DFT results

formula  symmetry  system  functional  result  experiment
Hf3TiO8  Pmm2  fixed Hf3ZrO8 cell  DFT-PBEsol  average nearest-neighbour interatomic distance 2.002 Å; Ti-site bond length averaged over the 4 nearest neighbours 1.953 Å  -
K2TlIn  F-43m  -  MS2  density of states within about 0.2 eV of the Fermi energy 0.233 states/eV per atom; ⟨v_F⟩ 5.806 10⁵ m/s  -
pyrochlore Y2Ge2O7  Fd-3m  uniaxially strained by +1.2% along [111]  DFT (r2SCAN)  electron effective mass m* 0.33 m_e  -
Sn2GeSi3N8  C2  biaxially strained by -0.8% in the (001) plane  PET-OMat-S (machine-learned potential)  average volume per atom 12 Å3/atom  -
TiHfCN  R-3m  uniaxially strained by +1% along [11-20]  PET-OMAD-S (machine-learned potential)  average volume per atom 11 Å3/atom  -
GeSi2N4  P21/m  -3.6% (001) biaxial strain, out-of-plane dimension fixed  PBE+D3  calculated bandgap energy 4.1 eV  -
Ti3InN  Pm-3m  +2.25% uniaxial strain along [110], other dimensions held  SevenNet-0+D3(BJ) (machine-learned potential)  lowest Γ-point phonon frequency excluding acoustic modes (imaginary reported as negative) 142.0 cm⁻¹  -
ZnIn2Se4  Aem2  -  PBE+D3(BJ)  average volume per atom 27 Å3/atom  ZnIn2Se4 (I-4): volume = 26.60 Å³/atom (diffraction)